Formula & Space group & Method & Mean atomic volume [Å^3/atom] & observed \\
\hline
tetragonal europium iridium silicide EuIr2Si2 & I4/mmm, #139 & BLYP & 18.2 & volume 16.78 Å³/atom (diffraction) \\
alpha-lithium oxide & - & MS2 & 7.9 & volume 8.26 Å³/atom (diffraction) \\
Mo2S3 & P21/m & revPBE & 17.1 & volume 16.48 Å³/atom (diffraction) \\
cubic triiron aluminide & Fm-3m, #225 & B3LYP & 12.8 & - \\
monoclinic LaVI5O16 & P21/c, #14 & vdW-DF2 & 16.7 & volume 15.52 Å³/atom (293 K, diffraction) \\
orthorhombic manganese boride Mn3B4 & Immm, #71 & r2SCAN+D4 & 8.0 & volume 8.24 Å³/atom (diffraction) \\
orpiment (As2S3) & P21/c & r2SCAN & 25.7 & volume 23.14 Å³/atom (diffraction) \\
NaSc(SeO3)2 & Pnma & vdW-DF-cx & 14.2 & volume 14.24 Å³/atom (298 K, diffraction) \\
sulvanite Cu3VS4 & P-43m & PBE & 20.0 & volume 19.59 Å³/atom (diffraction) \\
marcasite-type RuP2 & Pnnm & PBE+D3 & 14.3 & volume 14.42 Å³/atom (diffraction) \\
alpha-cadmium arsenide & I41/acd, #142 & AM05 & 25.4 & volume 25.36 Å³/atom (100 K, diffraction) \\
monoclinic germanium phosphide & - & vdW-DF3-opt2 & 20.7 & volume 20.75 Å³/atom (90 K, diffraction) \\